DFT results

PBEsol predicts that Mn$_2$Co$_3$Al (Cmmm, orthorhombic) has a formation energy of -0.2 eV per atom.
r2SCAN gives Na$_4$ZnP$_2$ (R$\bar{3}$m, rhombohedral) a formation energy of -0.5 eV per atom.
HSE06 gives CaSiH$_6$ (R$\bar{3}$, rhombohedral) a formation energy of -0.2 eV per atom.
PBEsol gives La2Mo2C3 (C2/m) a formation energy of -0.2 eV per atom.
SevenNet-0+D3(BJ) (machine-learned potential) gives La$_3$CuO$_6$ (P2/m, monoclinic) a formation energy of -2.8 eV per atom.
RPA@PBEsol gives ScNiC$_2$ (Amm2, orthorhombic) (remark: doubtful: it includes the strain energy of another functional's geometry) a formation energy of -0.3 eV per atom.
LAK gives Ta$_3$Ir$_2$ (P4/mmm, tetragonal) (remark: doubtful: it includes the strain energy of another functional's geometry) a formation energy of -0.5 eV per atom.
PBEsol gives Rb$_2$TeCl$_4$Br$_2$ (I4/mmm, tetragonal) a formation energy of -1.3 eV per atom.
PBEsol predicts that Ti$_3$GaC (Pm$\bar{3}$m, cubic) has a formation energy of -0.7 eV per atom.
PBEsol predicts that CdPd5Zn2 (P4/mmm) has a formation energy of -0.4 eV per atom.
HSE06 gives Ca2GaNbO6 (I4/m) a formation energy of -2.8 eV per atom.
PET-OMat-S (machine-learned potential) gives In$_2$B$_3$As$_3$Sb$_2$ (Imm2, orthorhombic) a formation energy of 0.3 eV per atom.
r2SCAN gives ordered RuIn$_{0.2}$Al$_{0.8}$ (P4/mmm, tetragonal) a formation energy of -0.6 eV per atom.
HSE06 predicts that Ba$_5$BiAsO$_2$ (Cm, monoclinic) has a formation energy of -1.8 eV per atom.
r2SCAN predicts that Ti5PbSi2 (I4/mcm) has a formation energy of -0.5 eV per atom.
LDA predicts that Pd$_2$AuTl (P4$_2$/mmc, tetragonal) (remark: doubtful: it includes the strain energy of another functional's geometry) has a formation energy of -0.1 eV per atom.
MACE-MPA-0 (machine-learned potential) gives SrPtCuGe$_2$ (I$\bar{4}$m2, tetragonal) a formation energy of -0.6 eV per atom.
PBEsol predicts that NaNbO$_3$ (sodium niobium oxide) (P4mm, tetragonal) has a formation energy of -2.6 eV per atom. Experimentally, NaNbO3 (orthorhombic perovskite, Pbcm) has a formation enthalpy of -1299 kJ/mol (powder, 298 K, oxide melt solution calorimetry with thermochemical cycle).
PBEsol gives TaGe (F-43m) a formation energy of 1.1 eV per atom.
r2SCAN gives Fe$_3$PdNi$_{12}$ (P4/mmm, tetragonal) a formation energy of -0.1 eV per atom.
rMS-RPBEl predicts that Fe$_3$MnSi$_4$ (R3, rhombohedral) (remark: doubtful: it includes the strain energy of another functional's geometry) has a formation energy of -0.4 eV per atom.
SCAN gives La$_3$B$_2$C$_2$As$_2$ (C2/m, monoclinic) (remark: doubtful: it includes the strain energy of another functional's geometry) a formation energy of -0.7 eV per atom.
PET-OMat-S (machine-learned potential) predicts that BaCa2Cu2Ga2 (R-3m) has a formation energy of -0.3 eV per atom.
MACE-MPA-0 (machine-learned potential) gives LaY$_2$Lu$_3$O$_9$ (Cm, monoclinic) a formation energy of -3.7 eV per atom.